{"compound": "cubic boron arsenide", "system": "uniaxially strained by -0.75% along [110]", "method": "GFN1-xTB (tight binding)", "volume [Å³/atom]": 13.0, "lab value": "unstrained BAs (F-43m): volume 13.63 Å³/atom (diffraction)"}